[GGA-PBEsol] BiAlO3 (space group R3m): average volume per atom = 11.1 Å³/atom
[GGA-PBEsol] rock-salt stannous telluride (space group Fm-3m, no. 225), +2.25% isotropic strain within the (0001) plane: average volume per atom = 31.8 Å³/atom; vs experiment: unstrained SnTe (Fm-3m): volume 31.45 Å³/atom (diffraction)
[GGA-PBE] Sn2CTe6 (space group C222): average volume per atom = 44.9 Å³/atom
[GGA-PBE] CdZnSSe (space group P3m1), +2% biaxial strain in the (0001) plane: average volume per atom = 25.5 Å³/atom
[PET-MAD-S 1.6 (machine-learned potential)] WV3C4 (space group P-3m1, no. 164): average volume per atom = 9.5 Å³/atom
[rev-vdW-DF2] VSbO3 (space group P4mm, no. 99) (remark: not the ground state): average volume per atom = 12.1 Å³/atom
[PBE+D3(BJ)] AsSb3STe5 (space group R3m, no. 160): average volume per atom = 28.8 Å³/atom
[GGA-PBEsol] Ru2MoNi (space group P2/m, no. 10): average volume per atom = 13.3 Å³/atom
[Stillinger-Weber (force field)] Cd2SSe (space group Cm, no. 8), Cm site ordering, fraction of unlike pairs = 56%: average volume per atom = 26.2 Å³/atom
[vdW-DF-cx] Al2PAs (space group R3m, no. 160): average volume per atom = 22.1 Å³/atom
[LDA] RuNiSi2 (space group Pmn21): average volume per atom = 12.5 Å³/atom
[r²SCAN] Mg2CdZn2O5 (space group R3m, no. 160), +3% [0001] uniaxial strain: average volume per atom = 12.8 Å³/atom
[GGA-PBEsol] K2Ca2AsSb (space group P4mm): average volume per atom = 35.2 Å³/atom
[GGA-PBEsol] CaHfNi4Si4 (space group C2/m, no. 12), -1% [100] uniaxial strain: average volume per atom = 13.9 Å³/atom
[GGA-PBEsol] Ba2Zr6BCl17 (space group I4/m, no. 87), under 1 GPa pressure: average volume per atom = 23.9 Å³/atom; vs experiment: Ba2Zr6BCl17 (I4/m) at ambient pressure: volume 25.01 Å³/atom (diffraction)
[EAM (force field)] L12 AuCu3 (space group Pm-3m), -0.8% biaxial strain in the (001) plane: average volume per atom = 13.0 Å³/atom; vs experiment: unstrained AuCu3 (Pm-3m): volume 13.08 Å³/atom (diffraction)
[GGA-PBEsol] In2Ga3Sb5 (space group R3m): average volume per atom = 31.0 Å³/atom
[GFN1-xTB (tight binding)] WMo3S8 (space group Pmm2), +1.6% biaxial strain in the (001) plane (remark: doubtful: it relaxed to a cell whose proportions differ from the given one's by over 8%): average volume per atom = 18.0 Å³/atom
[PET-OMat-S (machine-learned potential)] KInHf2Se6 (space group Amm2), at 4 GPa: average volume per atom = 27.2 Å³/atom
[GFN1-xTB (tight binding)] Nb2S3Se (space group P3m1, no. 156), under 1.5 GPa pressure: average volume per atom = 16.0 Å³/atom
[GGA-PBEsol] K4HgCS (space group R3m, no. 160): average volume per atom = 29.8 Å³/atom
[PBE+U] KV4Ni3O12 (space group R-3): average volume per atom = 10.3 Å³/atom
[LDA] SrFe2PbO6 (space group P4/mmm, no. 123), under 4 GPa pressure: average volume per atom = 10.4 Å³/atom
[GGA-PBEsol] CdPbSe2 (space group P-4m2, no. 115): average volume per atom = 33.3 Å³/atom